Simulation summary

ordered W0.75Mo0.25O3 (space group P4mm), (001) in-plane biaxial strain of -1.5% by DFT-PBEsol → calculated min. direct gap 0.148 eV
PdCoSi2 (space group P21), under biaxial strain of +1% in the (001) plane, other dimensions fixed by LAK → D(E) averaged from about 0.2 eV below to about 0.2 eV above EF 0.424 states/eV per atom
TiZr2HfO8 (space group Pmm2) by DFT (LDA) → volume per atom 10 Å³ per atom
ScIn5N6 (space group Pmm2) by DFT-PBE (remark: without LO-TO splitting) → highest phonon wavenumber at q = 0 (without LO–TO splitting) 584 cm⁻¹
GeSi2C2Sn (space group Cm), (100) in-plane biaxial strain of -0.75% by DFT (LDA) → D(E) averaged from about 0.2 eV below to about 0.2 eV above EF 0.099 states/eV per atom, strain energy Es 1.560 meV per atom, mean in-plane stress (negative in compression) -2.300 GPa
InGa2AlO6 (space group R3), +1% biaxial strain in the (0001) plane, other dimensions held by HSE06@PBE → calculated min. direct gap 3.895 eV
ferroelectric orthorhombic HfO2 by GLLB-SC → effective mass of electrons 2.26 m_e
Mg3B2O6 (space group Pnnm), -0.75% biaxial strain in the (010) plane by PET-MAD-S 1.6 (machine-learned potential) → volume per atom 9 Å³ per atom; vs expt.: unstrained Mg3B2O6 (Pnnm): volume 9.29 Å³/atom (diffraction)
CoRu2Nb (space group P4/mmm) by DFT-PBE → D(E) averaged from about 0.2 eV below to about 0.2 eV above EF 1.156 states/eV per atom, Fermi-surface average of vF 3.683 10⁵ m/s, G_Hill 120.7 GPa, isotropic Young's modulus in the Voigt–Reuss–Hill (VRH) scheme 313.0 GPa, single-crystal elastic constant C11 357.7 GPa, single-crystal elastic constant C12 200.3 GPa
Sn3Ge2C (space group P3m1) by DFT-PBEsol → calculated bandgap energy 0.0 eV
La3Fe2AlO9 (space group Cmmm) by DFT-PBEsol → D(E) averaged from about 0.4 eV below to about 0.4 eV above EF 0.331 states/eV per atom, spin polarization near EF -58.23 %, largest single-site spin moment (m_max) 2.643 μB
L12 MgAg3 (space group Pm-3m), +1.5% biaxial strain in the (001) plane by MACE-MPA-0 (machine-learned potential) → strain energy Es 1.266 meV per atom, mean in-plane stress (negative in compression) 0.700 GPa
ZnB2ZrO6 (space group R-3) by DFT-PBE → volume per atom 10 Å³ per atom
AlBN2 (space group P-3m1) by r2SCAN+rVV10 → a-axis length 2.856 Å, unit cell dimension c 13.93 Å, D_calc 2.220 g/cc, mean NN distance 1.649 Å
Ta2O5 (space group Cmmm) by revPBE → calculated bandgap energy 2.0 eV; vs expt.: Ta2O5 (phase not stated): band gap 3.9 eV
Ti4S2Se3Te3 (space group P3m1) by r2SCAN+rVV10 → D(E) averaged from about 0.4 eV below to about 0.4 eV above EF 0.432 states/eV per atom
AlB2P3 (space group P-6m2) by PBEsol+D3(BJ) → D(E) averaged from about 0.4 eV below to about 0.4 eV above EF 0.241 states/eV per atom
Zn5V4 (space group I4/mmm), under biaxial strain of +1.6% in the (001) plane, other dimensions fixed by AM05 → D(E) averaged from about 0.2 eV below to about 0.2 eV above EF 0.696 states/eV per atom
ReMoS2Te2, sheet, uniaxial strain εxx = -2.4%, x ∥ shortest lattice vector by DFT-PBEsol → a-axis length 3.163 Å, lattice parameter b 5.764 Å, mean NN distance 2.482 Å, thickness between the outermost atoms 3.656 Å, shortest Mo nearest-neighbour distance 2.384 Å, distance from Mo to its farthest first-shell neighbor 2.482 Å
ordered ZnS0.75Se0.25 (space group P3m1) by r2SCAN+D3(BJ)-ATM → min. optical phonon freq. at Γ (imag. as negative) 49.66 cm⁻¹
Pt3Ir2Mn3 (space group Ibam) by DFT-PBE → volume per atom 14 Å³ per atom
AlBAs2 (space group R3m) by SevenNet-l3i5 (machine-learned potential) → single-crystal elastic constant C44 30.36 GPa, Hill-averaged Poisson ratio 0.302, estimated Vickers hardness (empirical correlation) 5.005 GPa, polycrystalline longitudinal elastic wave velocity vl 5.324 km s⁻¹, transverse acoustic velocity vT in polycrystalline form 2.836 km s⁻¹, elastic Debye temperature θD 354.1 K
delafossite ScCuO2 (space group R-3m), at 1.5 GPa by DFT (r2SCAN) → volume per atom 13 Å³ per atom; vs expt.: ScCuO2 (R-3m) at ambient pressure: volume 12.75 Å³/atom (diffraction)
HfSiO4 (space group Cmmm), under biaxial strain of +2.4% in the (001) plane, other dimensions fixed by DFT (LDA) → calculated bandgap energy 1.5 eV; vs expt.: unstrained HfSiO4 (amorphous): band gap 6.0 eV